Computed values

At the r²SCAN0 level, Fe2GeO4 (Fd-3m) shows a computed minimum vertical gap between the valence and conduction bands of 3.34 eV. Measurements on it find an optical gap of 2.3 eV (spinel, single crystal, approximate, optical absorption edge). At the revPBE+D3 level, Be4Si2O7(OH)2 (Cmc21) shows a C33 of 225 GPa, a C44 of 93.2 GPa and a C66 of 62.2 GPa. At the RPBE level, orthorhombic SiP (Cmc21) (remark: it relaxed far from the starting structure) shows a volume per atom of 28 Å3/atom. In experiments on it, the volume is 20.64 Å³/atom (293 K, diffraction). At the r²SCAN+rVV10 level, α-AgGaO2 (R-3m) shows a bulk modulus of 166 GPa. When it is measured, the bulk modulus is 172 GPa (delafossite, powder, high-pressure X-ray diffraction). At the PBE0 level, defect chalcopyrite CdIn2Te4 (I-4) (on the r2SCAN+rVV10 structure) shows a computed minimum vertical gap between the valence and conduction bands of 2.26 eV. Measurements on it find a smallest direct gap of 1.25 eV (293 K, unpolarized, optical absorption). According to hybrid DFT (HSE06), Cs2Ag2TiS4 (P42/mcm) has a unit cell dimension a of 6.101 Å and a lattice parameter c of 13.899 Å. Measurements on it find a = 6.024, c = 13.566 Å (153 K, diffraction). According to LAK, NiO (Fm-3m) has a volume per atom of 9 Å3/atom. When it is measured, the volume is 9.08 Å³/atom (diffraction). At the DFT-LDA level, TbMnO3 (Pnma) (remark: without LO-TO splitting) shows an ω_max(Γ) of 617 cm⁻¹. In experiments on TbMnO3 (Pnma), the highest zone-centre phonon is 644.4 cm⁻¹ (orthorhombic perovskite, single crystal, 300 K, far-infrared reflectivity). According to r²SCAN+U, Cr2SiO4 (Fddd) has a ΔE_f of -2.4 eV per atom. At the rev-vdW-DF2 level, perovskite NaOsO3 shows a computed energy band gap of 0.0 eV. As measured, NaOsO3 (Pnma) has a band gap of 0.1 eV (extrapolated to 0 K, by optical conductivity). According to G0W0@r²SCAN, CsSnI3 (Pnma) (on the r2SCAN+rVV10 structure) (remark: it relaxed far from the starting structure) has a computed energy band gap of 1.5 eV. According to CAM-B3LYP, K2CuGa3Se6 (C2/c) (on the r2SCAN+rVV10 structure) has a computed minimum vertical gap between the valence and conduction bands of 4.96 eV. At the DFT (PBEsol) level, fluorite CdF2 shows a C33 of 183 GPa, a C44 of 20.4 GPa and a C66 of 20.4 GPa. In the lab, it shows a C44 of 21.8 GPa. At the rVV10 level, Ni3TeO6 (R3) shows a net magnetization of 0.2 Bohr magnetons per atom. At the DFT (PBEsol) level, NaI (Fm-3m) (remark: of the electrons alone, at long wavelengths) shows a refraction index of 1.86 and a birefringence magnitude of 0.000. In the lab, it shows a refractive index of 1.85 (emission peak 415 nm). According to vdW-DF2, TmPt3 (Pm-3m) has a unit cell dimension a of 4.229 Å. When it is measured, a = 4.04 Å (X-ray powder diffraction).